formula & symmetry & system & functional & remark & result & measured \\
\hline
tetragonal FeS & P4/nmm & [100] axis strained uniaxially by +2% & rVV10 & - & atomic volume 16 Å³/atom & unstrained FeS (P4/nmm): volume = 17.03 Å³/atom (298 K, diffraction) \\
tetragonal ordered AlSb$_{0.5}$As$_{0.5}$ & P4/mmm & [110] axis strained uniaxially by -1.2% & r2SCAN & - & atomic volume 21 Å³/atom & - \\
Zr2SSeTe2 & P3m1 & - & rVV10 & - & formation energy from the elements -1.2 eV per atom & - \\
monoclinic CO$_3$Sr & P2$_1$/m & - & HSE06+BSE & - & exciton binding energy (lowest direct state) 2.572 eV; RI at 589 nm (incl. excitons) 1.730 & CO3Sr (Pnma): refractive index = 1.61 (at 589 nm) \\
monoclinic Al$_2$As$_4$Sr$_3$ & C2/c & - & r²SCAN+D3(BJ) & - & total (electronic + ionic) dielectric constant 15 & - \\
Ba2YSbO6 & R-3 & - & SevenNet-l3i5+D3(BJ) (machine-learned potential) & - & formation energy from the elements -2.8 eV per atom & - \\
tetragonal Al$_3$Ga$_2$InP$_6$ & P-4m2 & - & PBEsol & - & long-wavelength refractive index n$_∞$ averaged over polarisation directions 3.085 & - \\
orthorhombic AuCu$_2$Zn & Pmmm & - & HSE12s+SOC & - & calculated E$_g$ 0.0 eV & - \\
rhombohedral Ag$_3$CuS$_2$ & R-3m & - & PET-OMat-S (machine-learned potential) & - & stiffness matrix element C44 10.21 GPa; Voigt-Reuss-Hill Poisson ratio ν$_{VRH}$ 0.402; isotropic aggregate V$_P$ 3.452 km s⁻¹; S-wave velocity of the polycrystalline material 1.400 km s⁻¹; Debye temperature (elastic) 161.5 K & - \\
AgIn2 & Fm-3m & - & LDA & - & atomic volume 22 Å³/atom & AgIn2 (I4/mcm): volume = 22.17 Å³/atom (diffraction) \\
hexagonal Sc$_2$Se & P6$_3$mc & lattice fixed to that of Sc$_2$S & r2SCAN & - & mean NN distance 2.618 Å; mean distance between the selenium site and the 6 closest atoms 2.619 Å & - \\
HfFeGa5 & P4/mmm & -3.6% uniaxial strain along [100] & r2SCAN & without LO-TO splitting & top zone-centre optical mode 333 cm^-1 & - \\
InGeSb & R-3m & - & PBEsol & - & Debye temperature (elastic) 195.2 K & - \\
rhombohedral Al$_2$CO & R-3m & +3% (11-20) biaxial strain, out-of-plane dimension fixed & PBEsol & - & E$_{strained}$ − E$_{unstrained}$ 24.48 meV per atom; average in-plane stress (σ$_{xx}$ + σ$_{yy}$)/2 (tensile > 0) 12.14 GPa & - \\
orthorhombic Ir$_2$Nb$_3$Ti$_3$ & Pmm2 & - & LAK & doubtful: it includes the strain energy of another functional's geometry & formation energy from the elements -0.6 eV per atom & - \\
orthorhombic ordered Ga$_{0.4}$Al$_{0.6}$N & Imm2 & - & LDA & - & atomic volume 11 Å³/atom & - \\